Within DFT-PBE, Ge$_{5}$C$_{3}$ (P$\bar{4}$3m, #215) (under uniaxial strain of +2% in the [001] direction) is found to have a theoretical band gap of 0.00 eV.
Within DFT-PBE, TaWMo2Si8 (I-4m2) (+3% biaxial strain in the (001) plane) is found to have an energy relative to the unstrained cell of 32.19 meV/atom and a mean in-plane stress, positive in tension of 11.79 GPa.
Within r²SCAN+D4, GaAlSb2 (Pmn21) is found to have a longitudinal speed of sound in a polycrystal of 4.553 km/s, a transverse speed of sound in a polycrystal of 2.629 km/s and an elastic Debye temperature of 283.4 K.
Within DFT-PBE, ZrHf$_{2}$TiSi$_{4}$ (Pmm2, #25) (at the lattice parameters of ZrNb$_{2}$TiSi$_{4}$) (remark: doubtful: the k-mesh, or the interpolation on it, may be too coarse) is found to have a density of states within about 0.2 eV of the Fermi level of 0.432 states/eV per atom.
BaTiO$_{3}$ (R$\bar{3}$, #148) was studied in rigid-ion Morse (force field), where its volume equals 14.9 Å³/atom. Measurements on BaTiO3 (R3m) find a volume of 12.83 Å³/atom (diffraction).
Within PBE+D3(BJ), ZrMoS$_{4}$ (Cm, #8) is found to have a formation energy of -1.15 eV/atom.
Within DFT-PBE, Ru$_{2}$CoNiSi$_{8}$ (P2/m, #10) is found to have a shortest distance from Si to its first shell of neighbours of 2.289 Å and a longest distance from Si to its first shell of neighbours of 2.804 Å.
wurtzite AlN (P6$_{3}$mc, #186) (under uniaxial strain of -0.75% in the [11$\bar{2}$0] direction) was studied in HSE06@PBE, where its theoretical band gap equals 5.60 eV. Measurements on unstrained AlN (2H, P63mc) find a band gap of 6.2 eV (direct).
Within PBE+D3(BJ), CuSbCl$_{4}$ (P2/m, #10) (remark: doubtful) is found to have a mean electronic relative permittivity of 5.172.
Within DFT-PBE, CdHgSeTe (P3m1, #156) is found to have a lattice constant a of 4.548 Å, a lattice constant c of 7.452 Å, a density of 6.463 g/cm³ and a mean distance to the nearest neighbour of 2.753 Å.
Within DFT-r2SCAN, ZrN (P6$_{3}$/mmc, #194) (-0.5% biaxial strain parallel to (11$\bar{2}$0)) is found to have a density of states within about 0.2 eV of the Fermi level of 0.259 states/eV per atom, an energy relative to the unstrained cell of 1.166 meV/atom and a mean in-plane stress, positive in tension of -2.909 GPa.
Within PET-OMat-S (machine-learned potential), BaFe$_{2}$Te$_{3}$ (Cmcm, #63) is found to have a lowest optical phonon at the zone centre (negative if imaginary) of 22.40 cm⁻¹.
Within DFT-PBE, NaLiNi$_{2}$O$_{4}$ (C2/m, #12) (remark: doubtful) is found to have a density of states within about 0.2 eV of the Fermi level of 0.131 states/eV per atom and a spin polarisation near the Fermi level of 91.31 %.
MnFePtNi (P4mm) was studied in r²SCAN+rVV10, where its net magnetic moment equals 1.96 μB/atom.
A 2D form of SnS$_{2}$ was studied in DFT-PBEsol, where its electron affinity equals 5.59 eV.
Ag3In3Sn2 (Pm) was studied in DFT-PBEsol, where its mean distance from the In site to its 12 nearest neighbours equals 3.292 Å.